Calculated properties

Calculations on NbMo3Se7Te (space group P3m1) with OFR2 (remark: doubtful: it includes the strain energy of another functional's geometry) yield a ΔE_f of -0.72 eV atom⁻¹. Calculations on ZrV2C2 (space group Immm) with RPA@r2SCAN yield a ΔE_f of -0.68 eV atom⁻¹. With DFT (r2SCAN), we obtain for CdO₈SiZn₅ (space group Immm, No. 71) a ΔE_f of -1.75 eV atom⁻¹. Calculations on C₄HfSiTa₂ (space group P3m1, No. 156) with DFT-LDA (remark: doubtful: it includes the strain energy of another functional's geometry) yield a ΔE_f of 0.00 eV atom⁻¹. Calculations on HgMgSeTe (space group Pmn21) with DFT (PBEsol) yield a ΔE_f of -0.62 eV atom⁻¹. Calculations on SiTe₂ (space group P2₁/c, No. 14) with r2SCAN+D3(BJ) yield a ΔE_f of -0.07 eV atom⁻¹. Calculations on V4C2InSn (space group P-6m2) with DFT-LDA (remark: doubtful: it includes the strain energy of another functional's geometry) yield a ΔE_f of -0.40 eV atom⁻¹. Calculations on Au₄LaZn₃ (space group P4/mmm, No. 123) with MS-B86bl (remark: doubtful: it includes the strain energy of another functional's geometry) yield a ΔE_f of -0.41 eV atom⁻¹. Calculations on Sr2Pt3CdSb4 (space group P-4m2) with hybrid DFT (HSE06) (remark: doubtful: it includes the strain energy of another functional's geometry) yield a ΔE_f of -0.81 eV atom⁻¹. Experiment gives S2Si (Ibam) a formation enthalpy of -250 kJ/mol (298 K, thermochemical tables). With HSE06+D3(BJ), we obtain for S₂Si (space group C2/m, No. 12) (remark: doubtful: it includes the strain energy of another functional's geometry) a ΔE_f of -0.66 eV atom⁻¹. With SevenNet-l3i5 (machine-learned potential), we obtain for ordered Cd₀.₆Hg₀.₄Se (space group R3m, No. 160) a ΔE_f of -0.46 eV atom⁻¹. Calculations on ordered Sn₀.₄Ge₀.₆S₀.₄Se₀.₆ (space group R3m, No. 160) with r2SCAN-L (remark: doubtful: it includes the strain energy of another functional's geometry) yield a ΔE_f of -0.28 eV atom⁻¹. Calculations on GeMgO₆Te (space group P312, No. 149) with DFT (PBEsol) yield a ΔE_f of -1.75 eV atom⁻¹. Calculations on Hf₂O₈PbZr (space group P4̄2m, No. 111) with mBEEF yield a ΔE_f of -3.00 eV atom⁻¹. Calculations on Lu₂O₂Se (space group P3̄m1, No. 164) with DFT (r2SCAN) (remark: doubtful: it includes the strain energy of another functional's geometry) yield a ΔE_f of -3.37 eV atom⁻¹. Calculations on S₈SnTi₂Zr (space group P3m1, No. 156) with hybrid DFT (HSE06) (remark: doubtful: it includes the strain energy of another functional's geometry) yield a ΔE_f of -1.22 eV atom⁻¹. Calculations on CoNi₂Sn₃ (space group P3̄m1, No. 164) with DFT (PBEsol) yield a ΔE_f of 0.00 eV atom⁻¹. With PET-OMat-S+D3(BJ) (machine-learned potential), we obtain for InAlTeS2 (space group Cm) a ΔE_f of -0.66 eV atom⁻¹. With DFT (PBEsol), we obtain for C₄Nb₂SiTi (space group P3m1, No. 156) a ΔE_f of 0.01 eV atom⁻¹. Experiment gives Cu3Sn (orthorhombic Cu3Ti type, Pmmn) a formation enthalpy of -32.8 kJ/mol, or -0.085 eV/atom. With RPA@r2SCAN, we obtain for D03 Cu₃Sn a ΔE_f of -0.02 eV atom⁻¹. Calculations on AlInO₂Te (space group Cm, No. 8) with HSE06+D3(BJ) (remark: doubtful: it includes the strain energy of another functional's geometry) yield a ΔE_f of -1.42 eV atom⁻¹. With PET-MAD-S 1.6 (machine-learned potential), we obtain for BiSbSn₂Te₅ (space group P1, No. 1) a ΔE_f of -0.21 eV atom⁻¹. Calculations on Fe₅In (space group P3̄m1, No. 164) with DFT-LDA yield a ΔE_f of 0.12 eV atom⁻¹. With DFT (r2SCAN), we obtain for Ag₂Al₅Ti (space group I4/mmm, No. 139) a ΔE_f of -0.21 eV atom⁻¹.